First-principles data

## Dy1 Mg1 (Pm-3m), (110) surface, 5.3 Å slab
PBEsol results
net magnetic moment: 2.35 μB per atom

## dicobalt boride (I4/mcm)
LDA results
net magnetic moment: 0.52 μB per atom
observed: saturation moment per atom 0.5222 μB (single crystal, easy-axis spontaneous magnetization from Arrott-Belov plots)

## Cr2 Mn1 O4 (Fd-3m)
TPSS results
remark: not the ground state
net magnetic moment: 1.57 μB per atom
observed: saturation moment per atom 0.1714 μB (net low-temperature moment based on neutron diffraction)

## Fe3 Ni2 (I4/mmm), (110) surface, 7.1 Å slab
PBE results
net magnetic moment: 1.94 μB per atom